According to DFT-r2SCAN, AgZnPO4 (I-4) (remark: without LO-TO splitting) has a highest phonon wavenumber at q = 0 (without LO–TO splitting) of 1004 1/cm.
According to DFT-HSE06, GaIn3N2As2 (Cmm2) has an enthalpy of formation of 0.04 eV/atom.
According to DFT-PBEsol, the rubidium strontium antimonide RbSrSb (P4/nmm) has a G_VRH of 7.13 GPa, a Hill-averaged Young's modulus of 18.66 GPa, a second-order elastic constant C11 of 30.68 GPa, a second-order elastic constant C12 of 3.50 GPa and a second-order elastic constant C13 of 12.67 GPa.
According to DFT-HSE06, the lutetium palladium germanide LuPd2Ge2 (I4/mmm) has a DOS within ~0.2 eV of EF of 0.386 states/eV per atom.
At the DFT-PBEsol level, the scandium indium aluminum nitride Sc3InAl2N6 (P-3m1) shows a B0 of 219 GPa.
At the DFT-HSE06 level, the silver platinum antimonide AgPtSb (F-43m) shows a calculated band gap of 0.00 eV.
At the MACE-MPA-0+D3(BJ) (machine-learned potential) level, Zn2CaSeO6 (R3) (remark: without LO-TO splitting) shows a highest phonon wavenumber at q = 0 (without LO–TO splitting) of 656 1/cm.
At the DFT-PBEsol level, the cerium phosphide Ce3P4 (R-3m) shows a G_VRH of 20.25 GPa, a Hill-averaged Young's modulus of 55.51 GPa, a second-order elastic constant C11 of 114.2 GPa, a second-order elastic constant C12 of 85.61 GPa, a second-order elastic constant C13 of 65.60 GPa and a second-order elastic constant C33 of 62.93 GPa.
According to DFT-r2SCAN, the indium cadmium bismuth bromide InCdBiBr6 (P312) has a harmonic mean of the directional hole effective masses of 0.693 m₀ and a maximum zone-centre vibrational frequency of the computational cell of 152.3 1/cm.
At the DFT (LDA) level, InGaAl3Sb5 (R3m) shows a calculated smallest valence-to-conduction band gap at the same k-point of 0.187 eV.
According to SCAN+rVV10, the Nb-Cr-Mn compound Nb2CrMn (Fm-3m) (-1% uniaxial strain along [001]) has a volume of 14.2 Å³/atom.
At the CAM-B3LYP level, GeSe (Pmmn) shows a calculated band gap of 2.57 eV. Experimentally, GeSe (Pnma) has a band gap of 1.0 eV (single crystal, optical absorption).
At the DFT-r2SCAN level, Al2In3P3As2 (Imm2) (+1% biaxial strain in the (001) plane) shows a volume of 24.7 Å³/atom.
According to TASK, Zn2Pb2SnS5 (R3m) has a harmonic mean of the directional hole effective masses of 0.351 m₀.
At the DFT-r2SCAN level, the Mg-Al compound MgAl3 (I4/mmm) (on the lattice of VAl3) shows a mean nearest-neighbor separation of 2.648 Å and an average nearest-neighbor distance at the 12-coordinate Mg site of 2.738 Å.
At the DFT-PBEsol level, the Ta-W-Ru-Rh compound TaWRu4Rh2 (P4/mmm) shows a min. optical phonon freq. at Γ (imag. as negative) of 122.0 1/cm, a phonon-limited basal-plane resistivity at room temperature of 12.88 μΩ cm, a 300 K lattice-scattering resistivity along c of 11.62 μΩ cm, an electron-phonon interaction constant lambda of 0.456 and an electron MFP at room temperature of 7.772 nm.
According to DFT-HSE06, AgScTe2 (P-4m2) has a calculated smallest valence-to-conduction band gap at the same k-point of 2.613 eV.
According to WC, the strontium platinum germanide SrPtGe3 (I4mm) has a volume of 20.4 Å³/atom.
According to DFT-PBEsol, Pt (R-3m) has a volume of 15.1 Å³/atom. When Pt (Fm-3m) is measured, the volume is 15.08 Å³/atom (diffraction).
At the DFT-HSE06 level, the Mn-Os-Al compound Mn2OsAl3 (P4/mmm) (remark: doubtful) shows a G_VRH of 90.53 GPa, a Hill-averaged Young's modulus of 216.6 GPa, a second-order elastic constant C11 of 223.9 GPa, a second-order elastic constant C12 of 90.50 GPa, a second-order elastic constant C13 of 79.59 GPa and a second-order elastic constant C33 of 148.8 GPa.
According to DFT (LDA), the yttrium scandium indium nitride Y2ScInN4 (P4/mmm) (-1.5% biaxial strain in the (001) plane) has a volume of 12.7 Å³/atom.
At the DFT-PBEsol level, the Sc-Ti-Rh compound ScTiRh (P4/nmm) shows a DOS within ~0.2 eV of EF of 0.946 states/eV per atom, a G_VRH of 51.24 GPa, a Hill-averaged Young's modulus of 132.9 GPa, a second-order elastic constant C11 of 220.7 GPa, a second-order elastic constant C12 of 53.10 GPa and a second-order elastic constant C13 of 70.88 GPa.
According to DFT-r2SCAN, the cadmium mercury zinc selenide Cd2HgZnSe4 (Amm2) has a harmonic mean of the directional hole effective masses of 0.177 m₀.
According to r²SCAN+D3(BJ), InBa2O3Br (P4/nmm) (+1% biaxial strain in the (001) plane) has a min. optical phonon freq. at Γ (imag. as negative) of 39.10 1/cm, an average high-frequency dielectric constant of 4.016 and a directionally averaged long-wavelength refractive index of 2.004.